Calculated properties

We ran r2SCAN+rVV10 on BaSiP2 (C2/c) and found that its cell volume per atom is 24.5 Å³ per atom.

We ran r2SCAN+rVV10 on Cu<sub>3</sub>Te<sub>3</sub>Y (R-3) and found that its cell volume per atom is 23.5 Å³ per atom.

When ScGa7N8 (Cm) is calculated with r2SCAN+rVV10, the cell volume per atom is 11.7 Å³ per atom.

When hollandite-type KO<sub>12</sub>Ti<sub>6</sub> is calculated with r2SCAN, the cell volume per atom is 12.1 Å³ per atom.

Experimentally, SrHgO2 (P3221) has a volume of 20.14 Å³/atom (diffraction). We ran HSE06 on SrHgO2 (R-3m) and found that its cell volume per atom is 20.4 Å³ per atom.

When Ca<sub>7</sub>MgO<sub>48</sub>Si<sub>8</sub>Te<sub>8</sub> (P312) is calculated with r2SCANh, the cell volume per atom is 11.6 Å³ per atom.

We ran r2SCAN+rVV10 on Ag<sub>2</sub>BaSe<sub>4</sub>Si (I-42m) and found that its cell volume per atom is 25.8 Å³ per atom.

We ran HSE06+D3 on Ag<sub>2</sub>GeSSe<sub>2</sub> (Cmc2<sub>1</sub>) and found that its cell volume per atom is 23.4 Å³ per atom.

We ran r2SCAN on NSi<sub>11</sub>Y<sub>8</sub> (Imm2) (NSP calculation) and found that its cell volume per atom is 19.7 Å³ per atom.

When DyGa2 (P6/mmm) is measured, the volume is 20.70 Å³/atom (diffraction). We ran r2SCAN on AlB2-type DyGa<sub>2</sub> and found that its cell volume per atom is 20.6 Å³ per atom.

When HfN<sub>4</sub>Sc<sub>5</sub> (C2/m) is calculated with PBEsol, the cell volume per atom is 13.7 Å³ per atom.

When Ga<sub>6</sub>Rh<sub>5</sub> (Immm) is calculated with r2SCAN, the cell volume per atom is 14.3 Å³ per atom.

When NbO<sub>4</sub>Sc (P2<sub>1</sub>/c) is calculated with HSE06, the cell volume per atom is 11.7 Å³ per atom.

When In5P3Te3 (Cm) is calculated with HSE06, the cell volume per atom is 30.1 Å³ per atom.

When CeGaIr (Pnma) is calculated with r2SCAN, the cell volume per atom is 19.5 Å³ per atom.

We ran r2SCAN on InMgRh<sub>2</sub> (Fm-3m) (NSP calculation) and found that its cell volume per atom is 15.6 Å³ per atom.

Measurements on BaF6Te (Fdd2) find a volume of 16.11 Å³/atom (diffraction). When BaF<sub>6</sub>Te (Fdd2) is calculated with r2SCAN+rVV10, the cell volume per atom is 15.6 Å³ per atom.

We ran r2SCAN on BFe<sub>4</sub>Tm (P6/mmm) and found that its cell volume per atom is 12.8 Å³ per atom.

When Hf16Ti16C32F (R3m) (no spin) is calculated with r2SCAN, the cell volume per atom is 11.3 Å³ per atom.

We ran HSEsol on IrSb<sub>32</sub>Sn<sub>16</sub>Zn<sub>15</sub> (P-4) and found that its cell volume per atom is 30.8 Å³ per atom.

When CuHg<sub>12</sub>Mg<sub>3</sub>S<sub>16</sub> (I-43m) is calculated with r2SCAN+rVV10, the cell volume per atom is 24.3 Å³ per atom.

In the lab, Na2CoGeO4 (Pc) shows a volume of 13.38 Å³/atom (diffraction). When Na2CoGeO4 (Pmn21) is calculated with r2SCAN+U, the cell volume per atom is 13.3 Å³ per atom.

When Ba<sub>6</sub>O<sub>14</sub>Ru<sub>3</sub> (P3) is calculated with r2SCAN, the cell volume per atom is 17.9 Å³ per atom.

We ran r2SCAN on HgMoTi<sub>2</sub> (Fm-3m) and found that its cell volume per atom is 16.8 Å³ per atom.